Within optB86b-vdW, Cu2CoSnS4 [I-42m] is found to have a spin magnetic moment μS on the cobalt atom of 1.88 μ_B. corundum-type Co4Nb2O9 was studied in B3LYP, where its spin magnetic moment μS on the cobalt atom equals 2.60 μ_B. In experiments on it, the ordered moment is 2.52 μB (for Co, the larger of two Co sites' moments, at 5 K, by neutron diffraction, on a powder). CoGa3 [P42/mnm, #136] was studied in BEEF-vdW, where its spin magnetic moment μS on the cobalt atom equals 0.00 μ_B.